DFT results

When a two-dimensional structure of W$_2$MoReSe$_7$S is calculated with DFT (PBEsol) (remark: doubtful), the mean density of states in a window of roughly ±0.4 eV centred on E$_F$ is 0.360 states/eV per atom.
We ran rSCAN on spinel MgIn$_2$S$_4$ (remark: doubtful: it includes the strain energy of another functional's geometry) and found that its formation energy per atom is -1.06 eV/atom.
When a film, in (100) orientation, of InBi intermetallic (~10 Å thick) is calculated with DFT (PBE), the electron work function is 3.96 eV.
When a (11-20)-oriented surface of BiPd intermetallic (space group P6$_3$/mmc, #194) (6.4 Å slab) is calculated with DFT (PBEsol), the electron work function is 4.44 eV.
When the $\mathrm{Si_{i}}^{0}$ defect in ordered MgSn$_{0.5}$Si$_{0.5}$N$_2$ (space group I-4, #82) (32 atoms per supercell, pure elements as reference) is calculated with DFT (PBEsol), the E$_f$ is 4.41 eV.
We ran DFT (PBE) on ordered Si$_{0.5}$Ge$_{0.5}$O$_2$ (space group P2$_1$, #4) and found that its mean atomic volume is 16.1 Å3/atom.
We ran PBE+D3(BJ) on the $\mathrm{In_{Pb}}$ defect in La$_2$PbSnO$_6$ (lanthanum lead tin oxide) (space group R-3, #148) (1 in every 4 substituted) and found that its calculated maximum bandgap in the neighbourhood of the Fermi energy is 1.558 eV and its calculated energy gap between occupied and unoccupied states is 0.192 eV.
We ran hybrid DFT (HSE06) on ordered SrHf$_{0.5}$Zr$_{0.5}$O$_3$ (space group I4/m, #87) and found that its calculated lowest direct band-gap energy E$_{dir}$ is 5.585 eV.
When CSi$_2$ (space group Fddd, #70) is calculated with DFT (PBEsol), the cell length a is 4.574 Å, the b lattice parameter is 4.578 Å, the c is 14.77 Å, the density is 2.930 g cm⁻³, the mean nearest-neighbour distance is 1.911 Å and the average nearest-neighbor distance around C (CN = 4) is 1.911 Å.
We ran DFT (PBEsol) on CsTiI$_2$Cl (space group P4/mmm, #123) and found that its density is 4.729 g cm⁻³, its mean nearest-neighbour distance is 2.896 Å, its cell length a is 5.828 Å, its c is 4.859 Å, its average nearest-neighbor distance around Cl (CN = 2) is 2.429 Å and its average nearest-neighbor distance around I (CN = 2) is 2.914 Å.
We ran SevenNet-0 (machine-learned potential) on the $\mathrm{V_{Ga}}^{0}$ defect in CaGa$_2$Sb$_2$ (calcium gallium antimonide) (space group R-3m, #166) (35 atoms per supercell, pure elements as reference) and found that its E$_f$ is 0.91 eV.
When the $\mathrm{V_{C}}^{0}$ defect (next to 3 Si and 1 Ta) in TaSiC$_2$ (space group P6$_3$mc, #186) (32 atoms per supercell, pure elements as reference) is calculated with DFT (PBEsol), the E$_f$ is 1.82 eV.
When a (110)-oriented surface of PbBi intermetallic (space group P4/mmm, #123) (12.5 Å slab) is calculated with DFT (PBE), the mean nearest-neighbour distance is 3.429 Å, the distance between the top and bottom atomic planes of the slab is 9.918 Å and the minimum atomic pair distance r$_{min}$ is 3.333 Å.
We ran HSE06@PBE on the (11-20) surface of In2AlP2As (space group P3m1) (4.2 Å film) and found that its calculated band gap is 2.61 eV.
When the $\mathrm{V_{Sn}}^{0}$ defect in ordered Sn$_{0.75}$Ge$_{0.25}$O$_2$ (space group R-3, #148) (supercell of 24 atoms) is calculated with DFT (r2SCAN), the net spin magnetic moment per cell is 4 μ_B and the largest on-site spin moment is 0.632 μ_B.
When a (010)-oriented surface of Ti$_2$PtNiSi$_2$ (titanium platinum nickel silicide) (space group P2$_1$/m, #11) (5.6 Å slab) is calculated with DFT (PBEsol), the surface energy is 2.65 J m⁻².
We ran PBE+D3(BJ) on Hf$_2$ZrPtS$_8$ (hafnium zirconium platinum sulfide) (space group P-1, #2) (remark: doubtful) and found that its mean high-frequency relative permittivity is 11.54 and its polarization-averaged long-wavelength refractive index is 3.397.
We ran DFT (PBEsol) on MnCoP (manganese cobalt phosphide) (space group Pnma, #62) and found that its cell length a is 5.772 Å, its b lattice parameter is 3.413 Å, its c is 6.596 Å, its density is 7.403 g cm⁻³, its mean nearest-neighbour distance is 2.230 Å and its minimum atomic pair distance r$_{min}$ is 2.158 Å. Measurements on it find a = 5.96, b = 3.49, c = 6.717 Å (diffraction, on the paper's own axes).
We ran DFT (PBEsol) on the (0001) surface of Ag (space group R-3m) (14.6 Å film) (remark: doubtful: it includes the strain energy of another functional's geometry) and found that its surface energy is 0.98 J m⁻². As measured, Ag (Fm-3m) has a mean surface energy of 1.14 J/m² (crystal-vapour).
We ran r2SCAN+rVV10 on a two-dimensional structure of ZnIn$_2$S$_4$ (zinc indium sulfide) (+1.2% in-plane biaxial strain) and found that its calculated energy gap between occupied and unoccupied states is 0.000 eV.
We ran EAM (force field) on a (11-20)-oriented surface of NiFe intermetallic (space group R-3m, #166) (8.7 Å slab) and found that its surface energy is 1.89 J m⁻².
We ran DFT (r2SCAN) on TiSiGe(110) surface (space group F222, #22) (8.5 Å slab) and found that its calculated band gap is 0.00 eV.
When pyrite-type CuS$_2$(001) surface (8.6 Å slab) is calculated with DFT (PBEsol), the electron work function is 5.19 eV.
We ran DFT (r2SCAN) on Br substituting for Se (next to 1 Hg and 3 Mg) in HgMgSe2 (space group P63mc) (1 in 16) and found that its cell length a is 4.337 Å, its c is 14.04 Å, its avg. dopant–NN distance (4 neighbors) is 2.951 Å and its volume change per atom is 2.459 %.
We ran DFT (LDA) on B1 PbSe(110) surface (14.9 Å slab) and found that its surface energy is 0.55 J m⁻².
When the (101) surface of KNi2S2 (space group I4/mmm) (7.3 Å film) is calculated with DFT (r2SCAN), the mean density of states in a window of roughly ±0.2 eV centred on E$_F$ is 0.459 states/eV per atom, the electron spin polarization in an energy window around E$_F$ is 5.06 % and the largest on-site spin moment is 0.842 μ_B.
We ran DFT (r2SCAN) on a neutral Cr vacancy in K3NaCr2O8 (space group P-3m1) (28-atom cell) and found that its net spin magnetic moment per cell is 6 μ_B and its largest on-site spin moment is 1.422 μ_B.
We ran DFT (PBEsol) on Al$_3$BiAsSb(11-20) surface (space group P3m1, #156) (4.3 Å slab) and found that its electron affinity is 3.71 eV.
When ordered Ti$_{0.5}$Zr$_{0.5}$O$_2$(100) surface (space group P-42$_1$m, #113) (9.5 Å slab) is calculated with DFT (PBE), the ionization potential is 7.43 eV.
When ordered CdS$_{0.4}$Se$_{0.4}$Te$_{0.2}$(100) surface (space group Imm2, #44) (4.3 Å slab) is calculated with DFT (r2SCAN), the ionization potential is 5.97 eV.
When the $\mathrm{H_{i}}^{0}$ defect in ordered Ta$_{0.8}$Nb$_{0.2}$C (space group C2/m, #12) (supercell of 30 atoms) is calculated with DFT (PBEsol), the greatest distance moved by any host atom is 0.147 Å.
When TiCo6Ge6 (space group P6/mmm) is calculated with DFT (r2SCAN), the calculated band gap is 0.00 eV.